r2SCAN gives ScInSe2 (space group R-3m) (remark: doubtful) a conduction-band effective mass of 0.74 m_0.

r2SCAN gives Rb2TlI3 (rubidium thallium iodide) (space group No. 71) (+0.75% biaxial strain in the (001) plane) (remark: without LO-TO splitting) a highest-frequency Γ mode without LO–TO splitting of 83 cm^-1.

LAK gives Sc4ZrO4 (scandium zirconium oxide) (space group No. 87) (remark: doubtful: it includes the strain energy of another functional's geometry) an enthalpy of formation of -2.68 eV atom⁻¹.

PBEsol predicts that herzenbergite (tin monosulfide) (+1% uniaxial strain along [001]) (remark: doubtful: it relaxed to a cell whose proportions differ from the given one's by over 8%) has a strain-induced change in total energy of 0.178 meV/atom and a stress along the uniaxial loading direction (positive for tension) of 0.241 GPa.

HSEsol+SOC gives MoZn3 (space group P4/mmm) (on the lattice of TaZn3) a calculated energy band gap of 0.00 eV.

r2SCAN gives CuSO4 (copper sulfate) (space group No. 82) a maximum local spin moment of 0.718 μB. Experimentally, CuSO4 (CuSO4 type, Pnma) has an ordered moment of 0.8 μB (for Cu, neutron diffraction).

HSE06 gives 8H-zinc sulfide (-0.8% biaxial strain in the (11-20) plane) a calculated minimum direct band gap of 3.438 eV. Experiment gives unstrained ZnS (8H, P63mc) a band gap of 3.83 eV.

LDA+SOC gives SnSi3 (tin silicide) (space group No. 59) a calculated energy band gap of 0.19 eV.

PBEsol gives intermetallic TiMn2 (space group No. 139) a volume of 11.9 Å3/atom. Experiment gives TiMn2 (P63/mmc) a volume of 13.38 Å³/atom (diffraction).

r2SCAN gives Ba2V3O9 (space group P21) (+0.75% uniaxial strain along [001]) a d_max from V to its first coordination shell of 1.830 Å.

r2SCAN gives intermetallic LaGd3Y4Bi4 (space group No. 12) a total magnetic moment per atom of 2.16 μB per atom.

PBEsol predicts that Pb2GeSiS8 (space group No. 12) has a frequency of the lowest Γ-point optical mode (negative values denote imaginary frequencies) of -78.15 cm^-1.

PBEsol gives Cd3Hg2Se5 (cadmium mercury selenide) (space group No. 119) (+1% uniaxial strain along [100]) a frequency of the lowest Γ-point optical mode (negative values denote imaginary frequencies) of 21.26 cm^-1.

PBEsol gives W2SO5 (space group No. 99) an orientationally averaged effective hole mass (harmonic average) of 1.297 m_0, a Hill shear modulus of 38.13 GPa, an E_VRH of 90.97 GPa, a highest Γ-point phonon frequency of the simulation cell of 1039 cm^-1 and a Poisson's ratio (Hill) of 0.193.

r2SCAN gives VNiIrPt (space group Pmmm) a total magnetic moment per atom of 0.33 μB per atom.

HSE06 predicts that SbNbO4 (space group No. 88) has a calculated energy band gap of 2.85 eV. As measured, SbNbO4 (Pna21) has a band gap of 3.1 eV (powder).

TM predicts that WZr3C4 (tungsten zirconium carbide) (space group No. 38) has a calculated energy band gap of 0.00 eV.

evGW@r2SCAN predicts that K3GeSe3 (space group No. 12) (-1.2% biaxial strain in the (010) plane) has a calculated energy band gap of 4.16 eV.

r2SCAN+D3(BJ) predicts that As5P3 (space group No. 156) (+2% uniaxial strain along [11-20]) has a volume of 23.4 Å3/atom.

mBJ predicts that RbRhSe2 (rubidium rhodium selenide) (space group No. 166) has an orientationally averaged effective hole mass (harmonic average) of 1.308 m_0.

PBEsol+SOC gives Sr2CaRuO6 (strontium calcium ruthenium oxide) (space group No. 87) a total magnetic moment per atom of 0.19 μB per atom.

PBEsol gives CaBiBO4 (space group No. 12) a volume of 13.1 Å3/atom.

HSE06 predicts that intermetallic NiPt3Cu8 (space group No. 164) has an average DOS within approximately ±0.4 eV of the Fermi level of 0.302 states/eV per atom.

MS1 gives Bi3PS2 (space group No. 71) an enthalpy of formation of 0.05 eV atom⁻¹.

r2SCAN+D3(BJ) gives AsSb3Se4Te2 (space group No. 6) a frequency of the lowest Γ-point optical mode (negative values denote imaginary frequencies) of -37.93 cm^-1.

PET-OMat-S (machine-learned potential) gives intermetallic Ag3Ga (space group No. 221) (-0.8% biaxial strain in the (111) plane) a strain-induced change in total energy of 1.034 meV/atom and a mean in-plane normal stress in the tension-positive convention of -1.187 GPa.

PBEsol predicts that intermetallic WNi6Zn (space group No. 123) (+2% biaxial strain in the (001) plane, other dimensions held) (remark: without LO-TO splitting) has a highest-frequency Γ mode without LO–TO splitting of 264 cm^-1.

PBEsol predicts that ScTlGeF6 (space group P312) has an orientationally averaged effective hole mass (harmonic average) of 2.705 m_0.

PBEsol predicts that InAl4Sb4P (space group No. 8) has a compression modulus of 56 GPa.

r2SCAN+D3(BJ) gives Sb2S2Se (space group No. 166) (at 4.5 GPa) a lattice constant a of 3.860 Å, a c lattice constant of 26.74 Å, a mass density of 5.582 g/cc, a mean nearest-neighbour (NN) spacing of 2.694 Å, a minimum distance from Se to its nearest neighbors of 2.922 Å and a d_max from Se to its first coordination shell of 2.922 Å.

r2SCAN gives CaCu5Si (calcium copper silicide) (space group No. 123) a mass density of 6.164 g/cc, a mean nearest-neighbour (NN) spacing of 2.483 Å, a lattice constant a of 4.234 Å, a c lattice constant of 5.800 Å and an average distance from the Cu site to the atoms in its nearest-neighbour shell of 2.639 Å.

PBEsol predicts that Cs2V2Br5Cl (space group No. 38) (remark: not the ground state) has a maximum local spin moment of 2.521 μB.